Calculated properties

Task: estimate the DFT-HSE06 result for BaPbBO₃Br [P3, #143] ((0001) in-plane biaxial strain of +1.2%).
Answer: theoretical smallest direct gap 5.248 eV

Task: estimate the B1WC result for Mg2Zn2SSe3 [P3m1] (+2% uniaxial strain along [11-20]).
Answer: theoretical smallest direct gap 2.493 eV

Q: What does GLLB-SC give for the calcium magnesium antimonide CaMg₂Sb₂ [P3̄m1, #164] ((0001) in-plane biaxial strain of +3%)?
A: The theoretical smallest direct gap is 1.768 eV.

Task: estimate the EV93 result for YAgSe2 [C2] (on the lattice of YAgS2).
Answer: theoretical smallest direct gap 2.065 eV

Task: estimate the DFT-HSE06 result for Cd8SeTe7 [P-42m] (on the lattice of Hg8SeTe7).
Answer: theoretical smallest direct gap 1.540 eV

Task: estimate the N12-SX result for Be₄Se₃O [P4̄3m, #215].
Answer: theoretical smallest direct gap 2.677 eV

Q: What does DD-PBE0 give for the tin oxide SnO₂ [Pnma, #62]?
A: The theoretical smallest direct gap is 4.136 eV.
Experiment gives SnO2 (P42/mnm) a band gap of 3.59 eV.

Q: What does RS-DDH give for InTaO4 [C2/m] (+1.5% uniaxial strain along [010], other dimensions held)?
A: The theoretical smallest direct gap is 6.390 eV.

Task: estimate the DFT-HSE06 result for Mg4HfSnO8 [F-43m].
Answer: theoretical smallest direct gap 4.396 eV

Q: What does GLLB-SC give for Ge₃Si [R3m, #160]?
A: The theoretical smallest direct gap is 0.696 eV.

Q: What does TPSSh give for the calcium vanadium oxide CaV₂O₆ [C2/m, #12] (+1% [001] uniaxial strain, lateral dimensions fixed)?
A: The theoretical smallest direct gap is 3.918 eV.

Task: estimate the DFT-HSE06 result for Be₂Zn₂Se₃Te [R3m, #160].
Answer: theoretical smallest direct gap 1.899 eV

Q: What does DFT-PBEsol give for ZnGeP2 [I-42d] (on the lattice of ZnGeAs2)?
A: The theoretical smallest direct gap is 0.551 eV.
Experiment gives unstrained ZnGeP2 (chalcopyrite, I-42d) a smallest direct gap of 2.37 eV (300 K, A transition, pseudodirect material).

Q: What does DFT-HSE06 give for the scandium aluminum nitride ScAlN₂ [P4/mmm, #123] (under 4 GPa pressure)?
A: The theoretical smallest direct gap is 1.774 eV.

Q: What does DFT-PBEsol give for rhombohedral KNbO₃ [R3m, #160]?
A: The theoretical smallest direct gap is 2.993 eV.

Task: estimate the B3PW91 result for Sr2HgO2Cl2 [C2/m] (+1% biaxial strain in the (001) plane).
Answer: theoretical smallest direct gap 5.605 eV